Computed values

In the lab, Ba2NiWO6 (Fm-3m) shows a band gap of 3.2 eV (powder, UV-visible diffuse reflectance).
Task: estimate the r2SCANh result for double perovskite Ba2NiWO6.
Answer: calculated band gap 4.24 eV

Task: estimate the DFT-PBEsol result for brannerite-type MgV2O6.
Answer: calculated band gap 2.61 eV

Task: estimate the DFT-PBEsol result for chiolite Na5Al3F14.
Answer: calculated band gap 6.67 eV

Q: What does PBE0 give for YNiSb (space group F-43m)?
A: The calculated band gap is 1.04 eV.

Experiment gives ZnSb2O6 (P42/mnm) a band gap of 3.31 eV (single crystal, 295 K, UV-vis absorption edge).
Task: estimate the r2SCAN0 result for ordoñezite (ZnSb2O6) (r²SCAN-relaxed geometry).
Answer: calculated band gap 3.95 eV

Experiment gives Rb4Ge(P2S6)2 (monoclinic) a band gap of 3.0 eV.
Task: estimate the G0W0 from PBE result for Rb4Ge(P2S6)2 (space group C2/c) (after r2SCAN+rVV10 structural relaxation).
Answer: calculated band gap 3.77 eV

In the lab, V2O5 (Pmmn) shows an optical gap of 2.2 eV (orthorhombic, single crystal, optical absorption edge).
Task: estimate the an optimally tuned hybrid result for alpha-V2O5 (space group Pmmn) (after r2SCAN+rVV10 structural relaxation).
Answer: calculated band gap 3.45 eV

Experiment gives GaP (F-43m) a band gap of 2.24 eV (300 K).
Q: What does AM05 give for zinc-blende GaP?
A: The calculated band gap is 1.54 eV.

In the lab, BiSeI (Pnma) shows an optical gap of 1.29 eV (roughly, at an unstated temperature, by diffuse reflectance, on a single crystal).
Q: What does optB88-vdW give for BiSeI (space group Pnma)?
A: The calculated band gap is 1.41 eV.

Measurements on SnP2S6 (R3) find a band gap of 2.3 eV (layered rhombohedral R3, single crystal, UV-Vis-NIR transmission).
Task: estimate the DFT-PBE result for SnP2S6 (space group R3).
Answer: calculated band gap 1.21 eV

Experiment gives BaCuSF (P4/nmm) an optical gap of 3.2 eV (at about 300 K).
Task: estimate the an optimally tuned hybrid with spin-orbit coupling result for BaCuSF (space group P4/nmm) (r²SCAN-relaxed geometry).
Answer: calculated band gap 3.24 eV

In experiments on K2EuGeSe5 (P21/c), the band gap is 1.84 eV (monoclinic).
Q: What does HSEsol give for K2EuGeSe5 (space group P21/c)?
A: The calculated band gap is 1.74 eV.